First-principles data

formula, symmetry, system, method, remark, computed energy band gap [eV], observed
VGaO3, Cmcm, "(010) surface, 18.1 Å film", HSE, "not the ground state; doubtful: the cells may be in different spin or electronic states, so their differences needn't come from the stated change", 2.88, -
Au4Mg2SiGeS6Se2, Cm, -, GGA-PBEsol, doubtful: it relaxed to a cell whose proportions differ from the given one's by over 8%, 0.61, -
thallium hexafluoroantimonate, C2/m, "(100) face, t_film = 3.8 Å", TASK, -, 6.45, -
Ni3Sn, P63/mmc, "(10-10) surface, 4.5 Å film", r²SCAN, -, 0.00, "bulk Ni3Sn (P63/mmc): band gap 0 eV (metallic, no gap)"
Zn5SSe2Te2, I-4m2, "(100) surface, 6.1 Å film", HSE, -, 2.35, -
TlInF3, C2/m, "(010) surface, 8.7 Å film", HISS, -, 3.61, -
CaMg5Sn6, -, "(010) slab, approximately 14 Å in thickness, {110}-oriented with respect to the parent tetragonal axes", TM, -, 0.00, -
NbNi2Sn, -, "(110) slab, roughly 11 Å in thickness, outermost Sn sites occupied by Ge", HSE, -, 0.00, -